DFT results

When Nb2WTiO8 in #65 is calculated with N12, the theoretical bandgap is 0.00 eV. We ran r²SCAN on a Pb-for-Ga substitution (site 1 of 3) in Mg2PdGa8 in #65 (1-in-24 replacement) (remark: doubtful: it relaxed to a cell whose proportions differ from the given one's by over 8%) and found that its energy of substitution is 0.06 eV. When a Ga-for-Ge substitution in Sr3HfGe2O9 in #164 (1-in-6 replacement) is calculated with HSE06 (remark: doubtful), the M_tot per cell is 0.250 Bohr magnetons and the maximum local spin moment is 0.016 Bohr magnetons. Experimentally, undoped SiO2 (amorphous, fused silica) has a band gap of 9.0 eV (298 K). We ran DD-r2SCANH on Se substituting for O (site 8 of 8) in SiO2 in P1 (1 in 40) and found that its theoretical widest DOS gap near the Fermi level EF is 8.507 eV and its theoretical highest occupied to lowest unoccupied eigenvalue gap is 8.507 eV. Experimentally, undoped BiSCl (Pnma) has a band gap of 1.89 eV (experimental value quoted from Springer Materials). We ran PBEsol+D3(BJ) on a Pb-for-Bi substitution in demicheleite-(Cl) (bismuth sulfochloride) (1-in-8 replacement) and found that its theoretical widest DOS gap near the Fermi level EF is 1.627 eV and its theoretical highest occupied to lowest unoccupied eigenvalue gap is 0.000 eV. We ran PET-OMat-S (machine-learned potential) on Ti3Ru4Al in #69 and found that its atomic volume is 14.4 Å3/atom. When a (001) slab of TiTa2W4 in #12 (slab thickness = 7.1 Å) is calculated with EAM (force field), the E_surf is 3.07 J/m². When a (11-20) slab of Sc2BiS in #166 (slab thickness = 7.6 Å) is calculated with HSE06 (remark: doubtful: it includes the strain energy of another functional's geometry), the E_surf is 0.85 J/m². When CrHfCN in #123 is calculated with r²SCAN, the N(E) within ~0.4 eV of EF is 0.144 states/eV per atom and the maximum local spin moment is 2.637 Bohr magnetons. We ran MACE-MPA-0 (machine-learned potential) on a neutral interstitial H atom in ScRu6P4 in #187 (33-atom supercell, elemental reference states) and found that its defect formation energy is 0.48 eV. When Ga2Al3PAs4 in Imm2 is calculated with r²SCAN, the conduction-band effective mass is 0.19 mₑ. We ran LDA on Rh2CoAl3 in #123 and found that its magnetic moment is 0.00 μ_B/atom.